Calculated properties

GeSi2N4 [P21/m], (010) surface, 7.4 Å film by HSE06@PBE -> calculated minimum direct band gap 2.340 eV
TeZn, (10-10) surface slab, thickness of about 11 Å, with substitution of the outermost Te by S by HSE06@PBE -> calculated minimum direct band gap 2.278 eV
GeSi2 [P3m1] by DFT (PBEsol) -> calculated minimum direct band gap 1.142 eV
BiS4SbSn [R3m], freestanding sheet, 1 ML by DFT-LDA -> calculated minimum direct band gap 0.849 eV
hexagonal CdS, (10-10)-oriented surface, 10.7 Å thin film by HSE06@PBE -> calculated minimum direct band gap 2.324 eV [experiment: bulk CdS (P63mc): band gap 2.4 eV (295 K)]
rock-salt MgTe, (110)-oriented surface, 8.4 Å thin film by r2SCAN meta-GGA -> calculated minimum direct band gap 1.350 eV [experiment: bulk MgTe (F-43m): band gap 3.67 eV (2 K)]
Ta2O5 [Pmmn], (100) surface, 3.8 Å film by DFT (PBEsol) -> calculated minimum direct band gap 3.027 eV [experiment: bulk Ta2O5 (Amm2): band gap 4.0 eV (powder, diffuse reflectance)]
HfNNbO3 [P2_1], (100)-oriented surface, 5.0 Å thin film by PBE0@PBE -> calculated minimum direct band gap 4.716 eV
hexagonal Lu2O3, (0001)-oriented surface, 5.7 Å thin film by DFT (PBEsol) -> calculated minimum direct band gap 3.549 eV [experiment: bulk Lu2O3 (Ia-3): band gap 5.79 eV (optical spectra)]
CsLuS2 [R-3m], (11-20)-oriented surface, 6.0 Å thin film by DFT (PBEsol) -> calculated minimum direct band gap 1.755 eV
O3Sc2 [R-3c] by r2SCAN meta-GGA -> calculated minimum direct band gap 4.910 eV [experiment: O3Sc2 (Ia-3): band gap 6.0 eV (approximate)]
ferroelectric orthorhombic HfO2, (010)-oriented surface, 5.1 Å thin film by HSE06@PBE -> calculated minimum direct band gap 5.278 eV [experiment: bulk HfO2 (monoclinic, P21/c): smallest direct gap 5.61 eV (powder, 300 K, diffuse reflectance)]
CdMg2O4Zn [P3m1], (11-20)-oriented surface, 8.2 Å thin film by DFT (PBE) -> calculated minimum direct band gap 1.647 eV
BaCl2F2Sr [Imma], (110)-oriented surface, 6.5 Å thin film by HSE06@PBE -> calculated minimum direct band gap 6.281 eV
HfO4Zr [Pmmn], (010)-oriented surface, 5.4 Å thin film by DFT (PBE) -> calculated minimum direct band gap 2.573 eV
GaBP2 [P3m1], (11-20) surface, 3.5 Å film by SCAN -> calculated minimum direct band gap 1.530 eV